Calculated properties

r2SCAN+U run on Tl2MnF4 (I4/mmm) finished: calculated direct band gap = 2.60 eV, calculated band gap including spin-orbit coupling = 2.38 eV
DFT (r2SCAN) run on Sr3Li4As2P2 (Immm, orthorhombic) finished: calculated direct band gap = 0.57 eV
hybrid DFT (HSE06) run on Ca8P5Cl (I-4, tetragonal) finished: calculated direct band gap = 2.38 eV, calculated band gap including spin-orbit coupling = 2.36 eV
hybrid DFT (HSE06) run on CuLiNa2O2 (P4_2/mnm, tetragonal) finished: calculated direct band gap = 3.92 eV, calculated band gap including spin-orbit coupling = 3.68 eV
hybrid DFT (HSE06) run on C9H15NO7 (P2_1, monoclinic) finished: calculated direct band gap = 4.74 eV, calculated band gap including spin-orbit coupling = 4.73 eV
DFT (r2SCAN) run on IrY2SrO6 (P2_1/c, monoclinic) finished: calculated direct band gap = 0.46 eV
hybrid DFT (HSE06) run on ZrNp3Tl3S8 (R-3m, rhombohedral) finished: calculated direct band gap = 0.88 eV
hybrid DFT (HSE06) run on 6H-CdI2 (P3m1, trigonal) finished: calculated direct band gap = 3.41 eV, calculated band gap including spin-orbit coupling = 2.87 eV, calculated lowest direct bandgap including spin-orbit interaction = 3.16 eV; vs observed: CdI2 (P63mc): smallest direct gap 3.8 eV (at an unstated temperature, by optical reflectivity, on a single crystal); CdI2 (phase not stated): band gap 3.48 eV
hybrid DFT (HSE06) run on UAcRb2S4 (P2/m, monoclinic) finished: calculated direct band gap = 1.00 eV
hybrid DFT (HSE06) run on C14H15N3OS2 (P-1, triclinic) finished: calculated direct band gap = 3.74 eV, calculated band gap including spin-orbit coupling = 3.74 eV
hybrid DFT (HSE06) run on TaInBa4O8 (Cmmm, orthorhombic) finished: calculated direct band gap = 4.99 eV, calculated band gap including spin-orbit coupling = 4.86 eV, calculated lowest direct bandgap including spin-orbit interaction = 4.99 eV
hybrid DFT (HSE06) run on Al3LaO6 (C2/c, monoclinic) finished: calculated direct band gap = 5.78 eV, calculated band gap including spin-orbit coupling = 5.71 eV
hybrid DFT (HSE06) run on MoCr2NaF8 (C2/m, monoclinic) finished: calculated direct band gap = 3.50 eV
r2SCAN+U run on FeP3O9 (P212121) finished: calculated direct band gap = 3.22 eV
r2SCAN+U run on Mn4OF6 (P6_3mc, hexagonal) finished: calculated direct band gap = 3.07 eV
hybrid DFT (HSE06) run on InScZnSe3 (P2_1/m, monoclinic) finished: calculated direct band gap = 1.91 eV, calculated band gap including spin-orbit coupling = 1.39 eV
r2SCAN+U run on jarosite-type RbFe3Se2O14H6 finished: calculated direct band gap = 2.39 eV
hybrid DFT (HSE06) run on monoclinic Mg2B2O5 finished: calculated direct band gap = 7.30 eV, calculated band gap including spin-orbit coupling = 7.25 eV
hybrid DFT (HSE06) run on V2Mn2MgO8 (Amm2, orthorhombic) finished: calculated direct band gap = 3.49 eV
hybrid DFT (HSE06) run on ZnMgCsF6 (Imma, orthorhombic) finished: calculated direct band gap = 0.54 eV
r2SCAN+rVV10 run on AgLiKI3 (P2_1/m, monoclinic) finished: calculated direct band gap = 3.08 eV, calculated band gap including spin-orbit coupling = 2.95 eV
hybrid DFT (HSE06) run on NiAg6F8 (R-3, rhombohedral) finished: calculated direct band gap = 2.15 eV
hybrid DFT (HSE06) run on MnZnF6 (P-31c, trigonal) finished: calculated direct band gap = 4.83 eV
r2SCAN+rVV10 run on InYTe2 (P2/m, monoclinic) finished: calculated direct band gap = 1.17 eV, calculated band gap including spin-orbit coupling = 0.71 eV